First-principles data

MS-PBEl predicts that SrRhSi6 [No. 123] has a heat of formation of -0.21 eV/atom.
rSCAN predicts that CsTlGeCl5Br [Imm2] has a computed energy gap of 2.00 eV.
HSE06 gives BaIr2BP [No. 107] (remark: without LO-TO splitting) a highest-frequency Γ mode without LO–TO splitting of 524 cm-1.
PBEsol+SOC gives VFeCoGa [No. 216] (+0.8% biaxial strain in the (001) plane) a magnetic moment per atom of 0.24 μB per atom.
AM05 gives AuSn [No. 191] (remark: without LO-TO splitting) a highest-frequency Γ mode without LO–TO splitting of 147 cm-1.
HSE06 gives In4Al3P4Bi3 [No. 160] a computed energy gap of 0.00 eV.
TM gives TiCu2Pt [P4mm] (remark: doubtful: it includes the strain energy of another functional's geometry) a heat of formation of -0.28 eV/atom.
PBEsol+SOC predicts that WCo2 [No. 71] has an electronic density of states near the Fermi level (within about 0.2 eV) of 1.289 states/eV per atom, a largest single-site spin moment (m_max) of 0.460 μ_B and a largest single-atom μ_orb (magnitude) of 0.051 μ_B.
r²SCAN predicts that LiGaSi2O6 [No. 21] has a heat of formation of -2.74 eV/atom.
r²SCAN gives ZnGaAlS4 [No. 82] a lattice parameter along the a axis of 5.310 angstrom, a unit cell dimension c of 10.39 angstrom, a crystallographic density Dx of 3.292 g/cm³ and a mean nearest-neighbour distance of 2.278 angstrom.
PET-OMAD-S+D3(BJ) (machine-learned potential) gives Al3P2As [No. 119] (+3% biaxial strain in the (001) plane) an E_strained − E_unstrained of 12.11 meV per atom and a half-trace of the in-plane stress tensor (compression negative) of 3.091 GPa.
PET-OMat-S (machine-learned potential) predicts that Y3Fe2Zn [No. 123] has a lowest zone-centre optic mode frequency (negative when imaginary) of 51.87 cm-1.
r²SCAN+D3(BJ) predicts that sulfur dioxide [No. 1] (remark: without LO-TO splitting) has a highest-frequency Γ mode without LO–TO splitting of 1316 cm-1. In experiments on SO2 (Aea2), the highest zone-centre phonon is 1322 cm⁻¹ (infrared absorption).
PBEsol predicts that KPdO6Br [No. 149] has a mean atomic volume of 14.5 Å^3/atom.
AM05 gives chalcopyrite copper gallium telluride a computed energy gap of 0.35 eV. Experimentally, it has a band gap of 1.23 eV (chalcopyrite).
PBEsol gives Ag3Au2Sn [No. 5] a mean atomic volume of 17.6 Å^3/atom.
PET-OMat-S (machine-learned potential) predicts that LiInSb [No. 164] (remark: without LO-TO splitting) has a highest-frequency Γ mode without LO–TO splitting of 288 cm-1.
r²SCAN predicts that IrSn [Cmcm] has an electronic density of states near the Fermi level (within about 0.4 eV) of 0.401 states/eV per atom and a highest zone-center phonon frequency of the computed cell of 202.8 cm-1.
r²SCAN gives Cd2Sn2AsP2Sb [C2] a highest zone-center phonon frequency of the computed cell of 312.6 cm-1 and an energy relative to the composition-weighted average of Cd2Sn2As3Sb and Cd2Sn2P3Sb in their C2 forms of 5.478 meV per atom.
HSE06 predicts that niobium trialuminide [No. 166] has a computed energy gap of 0.00 eV. Experimentally, NbAl3 (tI8 (Al3Ti type), I4/mmm) has a band gap of 0 eV (a metal, no gap).
LDA gives TaMoW2 [No. 225] (remark: doubtful) an avg. Fermi velocity vF of 8.100 10⁵ m/s.
PBEsol predicts that Nb2Mo2CN3 [Pm] has a bulk resistivity at room temperature of 18.2 micro-ohm cm.
HSE06+D3(BJ) predicts that In4Se3S [R3m] (at 0.5 GPa) has a lowest zone-centre optic mode frequency (negative when imaginary) of 24.86 cm-1.
PET-OMat-S (machine-learned potential) predicts that BaAu2Sn2 [No. 11] has a lowest zone-centre optic mode frequency (negative when imaginary) of 23.99 cm-1.
BEEF-vdW predicts that L10 CoPt (+2.4% uniaxial strain along [110]) has a mean atomic volume of 13.8 Å^3/atom. In the lab, unstrained CoPt (P4/mmm) shows a volume of 13.34 Å³/atom (diffraction).
WC predicts that gray tin (tin) (-3% uniaxial strain along [110]) has a computed energy gap of 0.00 eV. In the lab, unstrained Sn (α, Fd-3m) shows a band gap of 0.0 eV (300 K).
HSE06+BSE predicts that AlBN2 [No. 156] (at 2 GPa) has a refractive index at 589 nm including excitonic effects of 2.266.
TM predicts that Ni3AgN [No. 221] (-1.5% biaxial strain in the (001) plane) has an electronic density of states near the Fermi level (within about 0.2 eV) of 0.920 states/eV per atom, a spin polarisation of the electronic states near the Fermi level of -18.97 %, a largest single-site spin moment (m_max) of 0.209 μ_B, an E_strained − E_unstrained of 6.223 meV per atom and a half-trace of the in-plane stress tensor (compression negative) of -6.211 GPa.
PBEsol predicts that LuWO4 [No. 65] has a heat of formation of -2.65 eV/atom.
r²SCAN gives BaHfBi2 [No. 166] (-2% biaxial strain in the (0001) plane) a perpendicular strain ε⊥ along the (0001) normal of 1.759 %.
HISS+SOC gives SrSnP2O8 [No. 147] a computed Eg^dir of 7.564 eV, a directional harmonic mean hole mass ⟨1/mh*⟩⁻¹ of 1.811 m_e, a Hill shear modulus of 33.17 GPa, a polycrystalline Young's modulus (Hill) of 81.84 GPa, an elastic stiffness c11 of 106.5 GPa and an elastic stiffness c12 of 9.45 GPa.
PET-OMat-S (machine-learned potential) gives YZrGe [No. 129] a Hill shear modulus of 37.09 GPa, a polycrystalline Young's modulus (Hill) of 95.61 GPa, an elastic stiffness c11 of 101.8 GPa, an elastic stiffness c12 of 62.42 GPa, an elastic stiffness c13 of 54.56 GPa and an elastic stiffness c33 of 136.2 GPa.